First-principles data

HfVF6 (Fm-3m) | hybrid DFT (HSE06) | computed Eg (direct): 4.01 eV | computed Eg (with SOC): 3.82 eV
AgZn2AlO4 (I-42m) | hybrid DFT (HSE06) | computed Eg (direct): 2.43 eV
chalcopyrite AgGaSe2 (I-42d) | hybrid DFT (HSE06) | computed Eg (direct): 1.44 eV; vs experiment: band gap = 1.7 eV (optical absorption edge)
RbKTe2 (Pmc2_1) | HSEsol | computed Eg (direct): 1.66 eV | computed Eg (with SOC): 1.49 eV | crystallographic density Dx: 4.31 g/cm^3 | formation energy with respect to competing phases: 15 meV atom⁻¹
CdC6H9N9·3H2O (Cc) | r2SCAN+rVV10 | computed Eg (direct): 4.70 eV
FeSb3C8N8H20F24 (P1) | HSE06+D3 | computed Eg (direct): 3.94 eV | crystallographic density Dx: 2.54 g/cm^3 | formation energy with respect to competing phases: 228 meV atom⁻¹
Ba2Ta2O7 (Cmcm) | hybrid DFT (HSE06) | computed Eg (direct): 4.42 eV | computed Eg (with SOC): 4.35 eV
Sr3Al2As4 (C2/c) | hybrid DFT (HSE06) | computed Eg (direct): 1.80 eV
NiZr4O3(PO4)(P2O7)3 (P1) | hybrid DFT (HSE06) | computed Eg (direct): 2.11 eV
Cu2Al2Se3S (C2) | hybrid DFT (HSE06) | computed Eg (direct): 2.47 eV
LiZn2AlSe4 (I-42m) | hybrid DFT (HSE06) | computed Eg (direct): 3.06 eV | computed Eg (with SOC): 2.94 eV | crystallographic density Dx: 4.33 g/cm^3 | formation energy with respect to competing phases: 5 meV atom⁻¹
rocksalt MgO | hybrid DFT (HSE06) | computed Eg (direct): 6.61 eV; vs experiment: band gap = 7.8 eV (direct)
kukharenkoite-(La) (Ba2La(CO3)3F) | hybrid DFT (HSE06) | computed Eg (direct): 6.80 eV
SbAsS3 (Pnma) | hybrid DFT (HSE06) | computed Eg (direct): 2.02 eV
KGaSb4 (Pnma) | hybrid DFT (HSE06) | computed Eg (direct): 0.82 eV | computed Eg (with SOC): 0.72 eV | crystallographic density Dx: 4.93 g/cm^3 | formation energy with respect to competing phases: -39 meV atom⁻¹
AgCuCdSiTe4 (I-4) | hybrid DFT (HSE06) | computed Eg (direct): 1.12 eV | computed Eg (with SOC): 0.90 eV
Hg2NpO4 (C2/c) | hybrid DFT (HSE06) | computed Eg (direct): 2.31 eV
Cu2CdIn2Se5 (C2221) | hybrid DFT (HSE06) | computed Eg (direct): 0.82 eV | computed Eg (with SOC): 0.74 eV
La2Be2O5 (C2/c) | hybrid DFT (HSE06) | computed Eg (direct): 5.70 eV
Ba2LaPaO6 (Fm-3m) | hybrid DFT (HSE06) | computed Eg (direct): 5.02 eV | computed Eg (with SOC): 4.62 eV
GaGeSe (R-3m) | hybrid DFT (HSE06) | computed Eg (direct): 1.02 eV | computed Eg (with SOC): 0.98 eV
Cu2BeGeTe4 (I-4) | hybrid DFT (HSE06) | computed Eg (direct): 1.11 eV | crystallographic density Dx: 5.80 g/cm^3 | formation energy with respect to competing phases: -8 meV atom⁻¹
KZnAs (P63/mmc) | hybrid DFT (HSE06) | computed Eg (direct): 1.08 eV | crystallographic density Dx: 3.71 g/cm^3 | formation energy with respect to competing phases: -91 meV atom⁻¹
Hg3TeI4 (Cc) | hybrid DFT (HSE06) | computed Eg (direct): 2.16 eV | computed Eg (with SOC): 1.84 eV
Sn2MoO6 (P4_2/mnm) | hybrid DFT (HSE06) | computed Eg (direct): 1.91 eV | crystallographic density Dx: 6.71 g/cm^3
Ir4Ge5 (P-4c2) | hybrid DFT (HSE06) | computed Eg (direct): 0.49 eV | computed Eg (with SOC): 0.41 eV
LaHBr2 (P63/mmc) | hybrid DFT (HSE06) | computed Eg (direct): 4.89 eV | computed Eg (with SOC): 4.87 eV
Al4C2SeS (P2_1) | hybrid DFT (HSE06) | computed Eg (direct): 3.34 eV | computed Eg (with SOC): 3.32 eV
LiBa4Mo2N7 (P2/c) | hybrid DFT (HSE06) | computed Eg (direct): 2.90 eV
La3SnO6 (R-3) | hybrid DFT (HSE06) | computed Eg (direct): 3.43 eV | computed Eg (with SOC): 3.29 eV
α-Mg3Sb2 | hybrid DFT (HSE06) | computed Eg (direct): 1.76 eV | computed Eg (with SOC): 0.46 eV | crystallographic density Dx: 4.02 g/cm^3 | formation energy with respect to competing phases: 12 meV atom⁻¹; vs experiment: band gap = 0.82 eV (α, 298 K), density = 4.088 g/cm³ (α)
Mg2CdS3 (Fdd2) | hybrid DFT (HSE06) | computed Eg (direct): 3.63 eV | computed Eg (with SOC): 3.61 eV